* TiSn2HfO8 (space group P-1): MACE-MPA-0 (machine-learned potential) ΔHf -2.6 eV/atom
* B2 CoFe (space group Pm-3m): EAM (force field) arithmetic mean of the Voigt and Reuss shear moduli 68.39 GPa, polycrystalline Young's modulus (Hill) 183.0 GPa, second-order elastic constant C11 221.9 GPa, second-order elastic constant C12 170.9 GPa, second-order elastic constant C44 129.1 GPa
* WNi (space group P4/mmm), -1.2% equibiaxial strain in (001): GGA-PBEsol a 2.620 Å, length of lattice vector c 3.747 Å, theoretical density 15.66 g/cm^3, mean nearest-neighbour (NN) spacing 2.620 Å, shortest W nearest-neighbour distance 2.620 Å, distance from tungsten to the furthest atom in its first coordination sphere 2.635 Å
* α-BeCl2 (space group Ibam), +4.5% [001] uniaxial strain: r2SCAN+D3(BJ) V/N 22 Å^3/atom; vs measured: unstrained BeCl2 (Ibam): volume = 22.58 Å³/atom (diffraction)
* vacancy-ordered double perovskite Cs2PtI6: r2SCAN meta-GGA ΔHf -1.1 eV/atom
* ordered EuSe0.5Te0.5 (space group P4/mmm): MACE-MPA-0 (machine-learned potential) bulk modulus B0 41 GPa
* CGe4Si7 (space group Cm): GGA-PBEsol ΔHf 0.2 eV/atom
* Zr2CO (space group Imma): GGA-PBE V/N 13 Å^3/atom
* ScInGaN3 (space group P3m1), +2.25% uniaxial strain along [1-100], other dimensions held: GW (G₀W₀@PBE) calculated VBM–CBM gap 1.2 eV
* ordered InTe0.5S0.5 (space group P2/m): PET-MAD-S 1.6 (machine-learned potential) (remark: doubtful: it relaxed to a cell whose proportions differ from the given one's by over 8%) V/N 27 Å^3/atom
* Rh3Co7 (space group P3m1), +2% biaxial strain in the (0001) plane: GGA-PBEsol total magnetic moment per atom 1.2 μ_B/atom
* GdCu5 (space group P6/mmm), +2% uniaxial strain along [11-20], other dimensions held: GGA-PBEsol total magnetic moment per atom 1.2 μ_B/atom
* WZrC2 (space group P3m1): GGA-PBEsol V/N 14 Å^3/atom
* BaAl2TiO6 (space group P4/mmm): GGA-PBEsol theoretical density 5.452 g/cm^3, mean nearest-neighbour (NN) spacing 1.979 Å, a 3.719 Å, length of lattice vector c 7.378 Å, Ti-site bond length averaged over the 12 nearest neighbours 2.490 Å
* BeZnSnGeP4 (space group I-4): GGA-PBEsol electron effective mass m* 0.44 m_0
* CoPd3 (space group P63/mmc): GGA-PBEsol density of states N(E) averaged over approximately EF ± 0.2 eV 1.394 states/eV per atom, spin polarization near the Fermi level -73.82 %, largest atomic spin magnetic moment 2.071 μB; vs measured: CoPd3 (alloy, Fm-3m): ordered moment = 2 μB (for Co, neutron diffuse scattering)